DFT results

PET-OMat-S+D3(BJ) (machine-learned potential) run on vacancy-ordered double perovskite potassium hexachlorohafnate finished: volume per atom = 27.4 Å3/atom
r2SCAN meta-GGA run on Sn2SiGeS8 (space group Pmmm) finished: volume per atom = 21.3 Å3/atom
DFT (PBE) run on MgGeSi2O7 (space group C2) finished: volume per atom = 10.6 Å3/atom
GFN1-xTB (tight binding) run on SnSi3C4 (space group P3m1) finished: volume per atom = 11.7 Å3/atom
WC run on hafnium molybdenum niobium nitride (Hf3MoNb2N6) (space group P-3m1) finished: volume per atom = 10.9 Å3/atom
DFT (PBE) run on CuAu-type InGaAs2 finished: volume per atom = 26.6 Å3/atom
r2SCAN meta-GGA run on rock-salt rubidium iodide, at 3 GPa finished: volume per atom = 42.6 Å3/atom [experiment: RbI (Fm-3m) at ambient pressure: volume = 49.47 Å³/atom (diffraction)]
SevenNet-0 (machine-learned potential) run on Co-Ni-Al compound CoNi2Al6 (space group I4/mmm) finished: volume per atom = 14.9 Å3/atom
PBEsol+U run on titanium dioxide (space group P42/nmc) finished: volume per atom = 9.7 Å3/atom [experiment: TiO2 (P42/mnm): volume = 10.41 Å³/atom (diffraction)]
DFT-LDA run on hcp tantalum finished: volume per atom = 17.6 Å3/atom [experiment: Ta (P-421m): volume = 18.41 Å³/atom (diffraction)]
PET-OMat-S (machine-learned potential) run on FeCoPtNi (space group Pmm2) finished: volume per atom = 12.4 Å3/atom
DFT (PBE) run on TiC3O8 (space group Cmmm) (remark: doubtful: it relaxed to a cell whose proportions differ from the given one's by over 8%) finished: volume per atom = 9.9 Å3/atom
GFN1-xTB (tight binding) run on In6N5P (space group P3m1) finished: volume per atom = 18.8 Å3/atom
r2SCAN+rVV10 run on W-Mo-Ir-Pt compound WMo7Ir5Pt3 (space group Pm), +1% uniaxial strain along [001] finished: volume per atom = 14.9 Å3/atom
MACE-MPA-0 (machine-learned potential) run on Li-La-Cd compound Li2LaCd (space group Fm-3m) finished: volume per atom = 23.5 Å3/atom
DFT (PBE) run on Zr-Ti-Sn-Al compound Zr3TiSnAl3 (space group Pm) finished: volume per atom = 19.4 Å3/atom